BeCu2TiSe4 (I-42m) was studied in r2SCAN, where its volumetric mass density equals 5.056 g/cm³, its mean nearest-neighbor separation equals 2.316 Å, its cell length a equals 5.502 Å, its lattice parameter c equals 10.85 Å and its mean distance between the titanium site and the 4 closest atoms equals 2.429 Å.
Within r2SCAN, Cu2GaS4Sc (I-4) is found to have a volumetric mass density of 3.889 g/cm³, a mean nearest-neighbor separation of 2.317 Å, a cell length a of 5.360 Å, a lattice parameter c of 11.00 Å and a mean distance between the scandium site and the 4 closest atoms of 2.458 Å.
Within HSE06+D3, In2TeSe (P-6m2) (P-6m2 order with 0% unlike pairs) is found to have a volumetric mass density of 5.470 g/cm³, a mean nearest-neighbor separation of 2.737 Å, a cell length a of 4.179 Å and a lattice parameter c of 35.02 Å.
Mg2Zn5STe6 (Cm) was studied in HSE06, where its volumetric mass density equals 4.841 g/cm³, its mean nearest-neighbor separation equals 2.592 Å, its cell length a equals 31.10 Å, its unit-cell edge length b equals 4.322 Å, its lattice parameter c equals 6.105 Å and its β (conventional cell) equals 101.2 °.
Within r2SCAN, CoGa8La2 (P4/mmm) is found to have a volumetric mass density of 6.850 g/cm³, a mean nearest-neighbor separation of 2.807 Å, a cell length a of 4.343 Å, a lattice parameter c of 11.49 Å and a mean distance between the lanthanum site and the 12 closest atoms of 3.106 Å.
S3Se7Sn2Ti3 (P3m1) was studied in r2SCAN+rVV10, where its volumetric mass density equals 4.927 g/cm³, its mean nearest-neighbor separation equals 2.566 Å, its cell length a equals 3.639 Å, its lattice parameter c equals 30.27 Å and its mean distance between the titanium site and the 6 closest atoms equals 2.525 Å.
rock-salt GeS (Fm-3m) was studied in r2SCAN, where its volumetric mass density equals 4.449 g/cm³, its mean nearest-neighbor separation equals 2.693 Å, its cell length a equals 5.386 Å and its mean distance between the sulfur site and the 6 closest atoms equals 2.693 Å. Experiment gives GeS (amorphous) a density of 3.31 g/cm³ (freshly precipitated powder).
AlNbO6Pb2 (Fm-3m) (+1.2% [110] uniaxial strain) was studied in HSE06, where its volumetric mass density equals 8.683 g/cm³, its mean nearest-neighbor separation equals 2.103 Å, its smallest first-neighbour distance of aluminum equals 1.917 Å, its longest center-to-vertex distance in the Al coordination polyhedron equals 1.945 Å and its average Poisson strain equals -0.315 %.
Within HSE06, K2CeCu2S4 (C2/m) is found to have a volumetric mass density of 3.873 g/cm³, a mean nearest-neighbor separation of 2.582 Å, a cell length a of 14.36 Å, a unit-cell edge length b of 3.982 Å, a lattice parameter c of 7.546 Å and a β (conventional cell) of 109.7 °. In the lab, it shows a = 14.32, b = 3.961, c = 7.496 Å (on the paper's own axes).
FrKNaP (P-3m1) was studied in HSE06, where its volumetric mass density equals 3.289 g/cm³, its mean nearest-neighbor separation equals 3.262 Å, its cell length a equals 5.156 Å and its mean distance between the phosphorus site and the 10 closest atoms equals 3.379 Å.
CoGaRuV (F-43m) was studied in r2SCAN, where its volumetric mass density equals 9.203 g/cm³, its mean nearest-neighbor separation equals 2.543 Å, its cell length a equals 5.873 Å and its mean distance between the vanadium site and the 8 closest atoms equals 2.543 Å.
Within rev-vdW-DF2, Mo3SSe3Te2 (Cm) is found to have a volumetric mass density of 6.800 g/cm³, a mean nearest-neighbor separation of 2.519 Å, a cell length a of 14.77 Å, a unit-cell edge length b of 3.327 Å, a lattice parameter c of 8.839 Å and a β (conventional cell) of 114.1 °.